Calculated properties

With r2SCAN, we obtain for Y5MgAg4 [P4/mmm, #123] an elastic modulus c11 of 94.2 GPa, an elastic modulus c12 of 50.7 GPa, an elastic modulus c13 of 50.9 GPa, an elastic modulus c33 of 74.7 GPa, an elastic modulus c44 of 35.6 GPa and an elastic modulus c66 of 35.1 GPa.
Calculations on Zn5Al [C2/m, #12] with r2SCAN yield a zinc 3d density of states at the Fermi energy per eV per zinc atom of 0.010 and an aluminum 3p density of states at the Fermi energy per eV per aluminum atom of 0.30.
With r2SCAN+U+rVV10, we obtain for NaBaMnCl6 [C2] a ΔE_hull of 69 meV/atom and a density of 2.84 g/cm³.
Calculations on Zr4NiZn3 [P4/mmm] with r2SCAN yield a cell volume per atom of 18 Å3/atom.
Calculations on K3Sb(NO3)3F3 [Cmc21] with r2SCAN yield a cell volume per atom of 15 Å3/atom. In experiments on K3Sb(NO3)3F3 (Cmc21), the volume is 15.19 Å³/atom (diffraction).
Calculations on TlHgAlF6 [Imma, #74] with r2SCAN yield a valence-band separation E_v1 − E_v2 of 0.05 eV.
With r2SCAN shifted to the HSE06 gap, we obtain for Rb2Zn3PtF12 [R-3m, #166] a direct absorption edge (α = 1 μm⁻¹) of 4.34 eV, a calculated optical absorption onset relative to E_g of 0.31 eV, a direct absorption edge (α = 10 μm⁻¹) of 5.16 eV, an optical absorption coefficient for vertical transitions at a wavelength of 589 nm of 0.00 per μm and a theoretical maximum power conversion efficiency of a 0.5 μm thick solar cell from direct absorption of 0.0 %.
Calculations on SrPd2Zn4 [P42/mnm, #136] with r2SCAN yield a reflectivity at 450 nm of 50 %, a reflectivity at 550 nm of 59 %, a reflectivity at 633 nm of 61 % and a reflectivity at 650 nm of 60 %.